* Cd3SSeTe (space group Cm): PBE bulk modulus 44 GPa
* Al1 Re2 V1 (space group F$\bar{4}$3m): PET-OMAD-S (machine-learned potential) bulk modulus 257 GPa
* Ga1 In5 P5 Sb1 (space group P3m1): PET-OMat-S (machine-learned potential) bulk modulus 54 GPa
* ordered Cd$_{0.5}$Zn$_{0.5}$Sn$_{0.5}$Ge$_{0.5}$O$_3$ (space group R3): SevenNet-0 (machine-learned potential) bulk modulus 89 GPa
* ordered In$_{0.5}$Ga$_{0.5}$S$_{0.5}$Se$_{0.5}$ (space group R3m): PBE+D3(BJ) bulk modulus 30 GPa
* Sr (space group Fm-3m): r2SCAN+D3(BJ) bulk modulus 13 GPa [experiment: bulk modulus 12.4 GPa (quoted experiment)]
* Ta5NbFe7 (space group R3m): SevenNet-l3i5 (machine-learned potential) bulk modulus 212 GPa
* Ru2Co3AgAl6 (space group P-3m1): PET-OMat-S (machine-learned potential) bulk modulus 165 GPa
* Ag3 Nb1 S4 (space group P$\bar{4}$3m): PBE bulk modulus 23 GPa
* Co3 Ge1 Si2 Ti3 (space group P$\bar{6}$): PET-OMat-S (machine-learned potential) bulk modulus 173 GPa
* ordered In$_{0.5}$Ga$_{0.5}$As$_{0.875}$P$_{0.125}$ (space group Pm): PET-OMAD-S+D3(BJ) (machine-learned potential) bulk modulus 64 GPa
* ordered Ta$_{0.5}$Nb$_{0.5}$ (space group Pm$\bar{3}$m): r2SCAN bulk modulus 192 GPa
* Al1 Ru3 Si2 W3 (space group P$\bar{6}$2m): PET-OMat-S (machine-learned potential) bulk modulus 236 GPa
* Al4 As3 In2 P3 (space group P3m1): PET-OMat-S (machine-learned potential) bulk modulus 65 GPa
* InGaSeTe (space group P3m1): PET-MAD-S 1.6+D3(BJ) (machine-learned potential) bulk modulus 27 GPa
* Ga2 S2 Te1 (space group P1): PBE bulk modulus 27 GPa
* FeCo8Se3S5 (space group I4mm): PET-OMat-S (machine-learned potential) bulk modulus 122 GPa
* Ba2 O9 Sn3 Sr1 (space group P$\bar{3}$m1): MACE-MPA-0 (machine-learned potential) bulk modulus 135 GPa
* Ni1 Pd2 Pt1 Si4 (space group Pm): PET-OMat-S (machine-learned potential) bulk modulus 153 GPa
* zinc-blende cadmium(II) telluride: PBEsol bulk modulus 41 GPa [experiment: bulk modulus 44.5 GPa (zincblende)]
* Co2 Cu1 Ni1 (space group Pmm2): PBEsol bulk modulus 215 GPa
* Ga2TeSe (space group P63mc): PET-OMat-S+D3(BJ) (machine-learned potential) bulk modulus 28 GPa
* Al1 N4 Sc2 Y1 (space group R3m): LDA bulk modulus 219 GPa
* C6 Mo1 Nb1 W4 (space group Cm): SevenNet-l3i5 (machine-learned potential) bulk modulus 342 GPa